When LaScAl2N4 [R-3m] is calculated with PBEsol, the crystallographic density Dx is 5.475 g/cm³, the mean nearest-neighbor separation is 2.182 angstrom, the lattice parameter along the a axis is 3.153 angstrom, the c is 31.05 angstrom and the mean distance d_avg of the 6 nearest atoms from the La site is 2.477 angstrom.
We ran PBE on CaOsS3 [Pm-3m] and found that its crystallographic density Dx is 5.170 g/cm³, its mean nearest-neighbor separation is 2.553 angstrom, its lattice parameter along the a axis is 4.716 angstrom and its shortest Os–X distance (X any atom) is 2.358 angstrom.
We ran PBE on ScNbS3 [R-3] and found that its crystallographic density Dx is 3.920 g/cm³, its mean nearest-neighbor separation is 2.521 angstrom, its lattice parameter along the a axis is 6.027 angstrom, its c is 18.91 angstrom and its mean distance d_avg of the 4 nearest atoms from the S site is 2.541 angstrom.
When TaZn2 [P63/mmc] is calculated with PBE, the crystallographic density Dx is 11.51 g/cm³, the mean nearest-neighbor separation is 2.618 angstrom, the lattice parameter along the a axis is 5.062 angstrom, the c is 8.108 angstrom and the mean distance d_avg of the 16 nearest atoms from the Ta site is 2.977 angstrom. Experimentally, it has a = 5.07, c = 8.21 Å (MgZn2 type (C14)).
We ran PBE on ordered ZnS0.5Se0.5 [F-43m] and found that its crystallographic density Dx is 4.593 g/cm³, its mean nearest-neighbor separation is 2.396 angstrom and its lattice parameter along the a axis is 11.18 angstrom.
When Hf3CN [R3m] is calculated with PBEsol, the crystallographic density Dx is 13.28 g/cm³, the mean nearest-neighbor separation is 2.240 angstrom, the lattice parameter along the a axis is 3.237 angstrom, the c is 23.20 angstrom and the avg. 1NN shell distance (Hf site) is 2.260 angstrom.
We ran PBEsol on layered hexagonal scandium mononitride and found that its crystallographic density Dx is 3.725 g/cm³, its mean nearest-neighbor separation is 2.131 angstrom, its lattice parameter along the a axis is 3.692 angstrom, its c is 4.454 angstrom and its mean distance d_avg of the 4 nearest atoms from the Sc site is 2.155 angstrom. When ScN (cubic, Fm-3m) is measured, the density is 4.21 g/cm³ (theoretical density).
We ran r²SCAN on HfSnS4 [Pmma] and found that its crystallographic density Dx is 4.728 g/cm³ and its mean nearest-neighbor separation is 2.489 angstrom.
When IrCo3Si4 [Pm] is calculated with PBEsol, the crystallographic density Dx is 8.339 g/cm³, the mean nearest-neighbor separation is 2.283 angstrom, the lattice parameter along the a axis is 5.354 angstrom, the lattice parameter b is 2.954 angstrom, the c is 6.060 angstrom and the ∠(a, c) of the conventional cell is 90.57 deg.
When MnAu [Pm-3m] is calculated with PBEsol (remark: not the ground state), the crystallographic density Dx is 13.31 g/cm³, the mean nearest-neighbor separation is 2.733 angstrom, the lattice parameter along the a axis is 3.155 angstrom and the mean distance d_avg of the 8 nearest atoms from the Au site is 2.733 angstrom. Measurements on it find a = 3.255 Å (β, CsCl type).
When SrPbSn2O6 [P4/mmm] is calculated with PBEsol, the crystallographic density Dx is 7.738 g/cm³, the mean nearest-neighbor separation is 2.200 angstrom, the lattice parameter along the a axis is 4.070 angstrom, the c is 8.140 angstrom and the mean distance d_avg of the 12 nearest atoms from the Sr site is 2.860 angstrom.
When In5AlN6 [Cm] is calculated with PBEsol, the crystallographic density Dx is 6.543 g/cm³, the mean nearest-neighbor separation is 2.061 angstrom, the lattice parameter along the a axis is 12.72 angstrom, the lattice parameter b is 3.449 angstrom, the c is 8.199 angstrom and the ∠(a, c) of the conventional cell is 104.9 deg.
We ran PBE on BaCaNb2O6 [P4/mmm] and found that its crystallographic density Dx is 5.653 g/cm³, its mean nearest-neighbor separation is 2.200 angstrom, its lattice parameter along the a axis is 5.763 angstrom, its c is 4.062 angstrom and its mean distance d_avg of the 12 nearest atoms from the Ca site is 2.857 angstrom.
We ran PBE on MgZn2O3 [P3m1] and found that its crystallographic density Dx is 4.563 g/cm³, its mean nearest-neighbor separation is 1.995 angstrom, its lattice parameter along the a axis is 3.271 angstrom, its c is 7.976 angstrom and its mean distance d_avg of the 4 nearest atoms from the Mg site is 1.988 angstrom.
When hcp rhodium metal is calculated with PBE, the crystallographic density Dx is 12.12 g/cm³, the mean nearest-neighbor separation is 2.699 angstrom, the lattice parameter along the a axis is 2.724 angstrom, the c is 4.388 angstrom and the mean distance d_avg of the 12 nearest atoms from the Rh site is 2.712 angstrom. In the lab, Rh (Fm-3m) shows a density of 12.44 g/cm³ (298 K).
When alpha-PbO2-type stannic oxide is calculated with PBEsol, the crystallographic density Dx is 7.027 g/cm³, the lattice parameter along the a axis is 4.735 angstrom and the lattice parameter b is 5.742 angstrom. As measured, it has a = 4.714, b = 5.727, c = 5.214 Å (powder, X-ray diffraction, on the paper's own axes). As measured, SnO2 (P42/mnm) has a density of 6.99 g/cm³.
When ideal β-cristobalite germania is calculated with LDA, the crystallographic density Dx is 2.763 g/cm³. Experiment gives GeO2 (rutile, P42/mnm) a density of 6.286 g/cm³ (293 K, X-ray).
We ran r²SCAN on lanthanum hexaboride [Pm-3m] (ε_[001] = -0.75%, uniaxial) and found that its crystallographic density Dx is 4.758 g/cm³, its mean nearest-neighbor separation is 1.854 angstrom, its shortest center-to-vertex distance in the La coordination polyhedron is 3.041 angstrom, its longest La–X distance (X = first-shell neighbor) is 3.050 angstrom and its avg. transverse strain εT is 0.036 %. As measured, unstrained LaB6 (cubic, CsCl type, Pm-3m) has a density of 4.72 g/cm³.
We ran r²SCAN on ordered In0.25Ga0.75N [P3m1] and found that its crystallographic density Dx is 6.340 g/cm³, its mean nearest-neighbor separation is 1.975 angstrom, its lattice parameter along the a axis is 3.272 angstrom, its c is 21.47 angstrom and its mean distance d_avg of the 4 nearest atoms from the N site is 2.009 angstrom.
When ordered Cs0.5Rb1.5FBr [I4/mmm] is calculated with PBE, the crystallographic density Dx is 3.308 g/cm³, the mean nearest-neighbor separation is 3.292 angstrom, the lattice parameter along the a axis is 6.583 angstrom, the c is 13.61 angstrom and the mean distance d_avg of the 6 nearest atoms from the F site is 3.328 angstrom.
We ran PBEsol on LaLi2AlO4 [C2/m] (at 10 gigapascals) and found that its crystallographic density Dx is 4.634 g/cm³, its mean nearest-neighbor separation is 1.893 angstrom and its mean distance d_avg of the 2 nearest atoms from the Li site is 1.838 angstrom.
We ran PBE on cubic SrRuO3 [Pm-3m] (remark: not the ground state) and found that its crystallographic density Dx is 6.263 g/cm³, its mean nearest-neighbor separation is 2.152 angstrom, its lattice parameter along the a axis is 3.974 angstrom and its shortest Ru–X distance (X any atom) is 1.987 angstrom. As measured, SrRuO3 (orthorhombic, Pnma) has a density of 6.484 g/cm³.
When CsLiSO [P3m1] is calculated with PBE, the crystallographic density Dx is 2.981 g/cm³, the mean nearest-neighbor separation is 2.164 angstrom, the lattice parameter along the a axis is 4.843 angstrom, the c is 10.31 angstrom and the avg. 1NN shell distance (Cs site) is 3.256 angstrom.
When Cd2MgTe3 [I-4m2] is calculated with PBEsol, the crystallographic density Dx is 5.153 g/cm³, the mean nearest-neighbor separation is 2.799 angstrom, the lattice parameter along the a axis is 4.588 angstrom, the c is 19.35 angstrom and the mean distance d_avg of the 4 nearest atoms from the Mg site is 2.786 angstrom.